Simulation summary

WMo₃O₁₂ (Pm) (+1.2% biaxial strain in the (001) plane) was studied in r2SCAN+rVV10, where its elastic strain energy equals 2.778 meV/atom and its mean biaxial stress (tension positive) equals 2.938 GPa.
Within PBE+U, cobalt(III) phosphate (CoPO₄) (Pnma) is found to have a net magnetization of 0.00 Bohr magnetons per atom.
Within GGA-PBE, KLaTi₂O₆ (I4̄2m) (-0.8% biaxial strain in the (001) plane) is found to have an ε⊥ (normal to the (001) plane) of 0.647 %.
wurtzite gallium(III) nitride (P6₃mc) (+1.5% biaxial strain in the (0001) plane) was studied in Tersoff (force field), where its elastic strain energy equals 6.602 meV/atom and its mean biaxial stress (tension positive) equals 6.091 GPa.
When InFeO3 (P63/mmc) is measured, the volume is 11.67 Å³/atom (296 K, diffraction). Within SevenNet-l3i5 (machine-learned potential), LiNbO3-type InFeO₃ (R3c) (remark: not the ground state) is found to have a volume of 11.8 A^3/atom.
As measured, SiO2 (P42/mnm) has a formation enthalpy of -874.4 kJ/mol, or -3.0207 eV/atom (stishovite, 298 K). stishovite (silicon dioxide) (P4₂/mnm) was studied in PBE+D3 (remark: doubtful: it includes the strain energy of another functional's geometry), where its ΔHf equals -2.73 eV per atom.
Sn₈SSe₇ (Pm) (on the lattice of Ge8SSe7) was studied in rev-vdW-DF2, where its average nearest-neighbor distance equals 2.699 Å and its mean Sn-site bond distance (CN = 3) equals 2.734 Å.
Co₂AlBi (P2₁) was studied in GGA-PBE, where its lattice constant a equals 4.902 Å, its lattice constant b equals 4.964 Å, its c equals 4.987 Å, its volumetric mass density equals 9.684 g/cm^3, its average nearest-neighbor distance equals 2.483 Å and its lattice angle β of the conventional cell equals 90.85 °.